Simulation summary

| crystal | symmetry | case | measured | functional | remark | volume [Å³/atom] |
|---|---|---|---|---|---|---|
| Pd1 S2 | Pbca | (010) biaxial strain, ε = -0.8% | unstrained Pd1 S2 (Pbca): volume 18.99 Å³/atom (diffraction) | PBE+D3(BJ) | - | 18.0 |
| Na4HgTl3 | P-4m2 | - | - | PBEsol | - | 24.9 |
| hcp Re | P63/mmc | - | volume 14.71 Å³/atom (diffraction) | r2SCAN | - | 14.7 |
| Cr1 Mn1 S2 | Imm2 | - | - | MACE-MPA-0 (machine-learned potential) | - | 16.1 |
| Ge1 O6 Si2 | C2 | - | - | rigid-ion Morse (force field) | - | 13.7 |
| MgSc2S4 | Fd-3m | +1.5% biaxial strain in the (001) plane | unstrained MgSc2S4 (Fd-3m): volume 21.43 Å³/atom (diffraction) | PET-OMat-S (machine-learned potential) | - | 22.1 |
| ordered Cd₀.₅Zn₀.₅S | P3m1 | (0001) biaxial strain, ε = -1.2% | - | PBEsol | - | 22.0 |
| Pb1 S2 Sn1 | Pmn2₁ | - | - | rev-vdW-DF2 | - | 25.5 |
| Bi1 Pd2 Zn1 | Fm3̄m | - | - | PBE | - | 18.1 |
| alpha-Zr | P6₃/mmc | -0.5% [0001] uniaxial strain | unstrained Zr (P63/mmc): volume 23.28 Å³/atom (diffraction) | PET-OMAD-S (machine-learned potential) | - | 22.4 |
| ordered Sn₀.₅Si₀.₅O₂ | Cmmm | - | - | PET-OMat-S+D3(BJ) (machine-learned potential) | - | 10.1 |
| O1 Pb1 | Pmn2₁ | - | O1 Pb1 (P4/nmm): volume 19.64 Å³/atom (2 K, diffraction) | rev-vdW-DF2 | doubtful | 19.1 |
| Se1 Sn1 Te4 Zn4 | R3m | - | - | PET-OMAD-S (machine-learned potential) | - | 24.7 |
| TiWO5 | I4mm | - | - | PBEsol | - | 17.4 |
| Ba2LaTaO6 | C2/m | - | - | PBEsol | - | 16.0 |
| Ag1 Cl2 Na1 | R3m | - | - | WC | - | 27.8 |
| ordered AlAs₀.₅P₀.₅ | P3m1 | ordered P3m1 structure with 33% unlike-atom pairs | - | PET-OMat-S (machine-learned potential) | - | 22.2 |
| NbSi7C8 | P3m1 | - | - | GFN1-xTB (tight binding) | - | 11.6 |
| F12 Fe3 Rb2 Zr1 | C2/m | - | - | PBE+U | - | 18.0 |
| InAlNSb | R3m | - | - | LDA | - | 20.8 |
| O6 Sn1 Sr2 Ti1 | I4/m | -1.6% [001] uniaxial strain | - | CHGNet 0.3.0+D3(BJ) (machine-learned potential) | - | 12.6 |
| Sc2InAl2N5 | Immm | -1.5% uniaxial strain along [100] | - | PBEsol | - | 10.4 |
| Hf3 Nb1 O8 | C222 | +2.4% [100] uniaxial strain | - | PBEsol | - | 13.6 |
| C1 Ga4 | P4̄3m | - | - | rev-vdW-DF2 | - | 16.4 |
| rhombohedral Bi | R3̄m | - | volume 35.38 Å³/atom (diffraction) | PBEsol | - | 34.4 |
| InGa2Al5N8 | P-42m | -1.5% biaxial strain in the (001) plane | - | PET-OMat-S (machine-learned potential) | - | 11.3 |
| ScAlP2 | P3m1 | - | - | PBEsol | - | 22.9 |
| B2 Mn1 | P6/mmm | (0001) biaxial strain, ε = +1.5% | unstrained B2 Mn1 (P6/mmm): volume 7.93 Å³/atom (diffraction) | PBEsol | - | 7.6 |
| As1 Bi1 Hf3 P1 Ru3 | P6̄ | at a pressure of 5 GPa | - | PBEsol | - | 16.2 |
| Ge1 S1 Se1 | Pc | - | - | PBEsol | - | 25.2 |
| ordered Sn₀.₂₅Ge₀.₇₅ | P3m1 | -1.2% [0001] uniaxial strain | - | LDA | - | 25.2 |
| Li3 Pb1 | Fm3̄m | - | volume 18.69 Å³/atom (diffraction) | WC | - | 18.6 |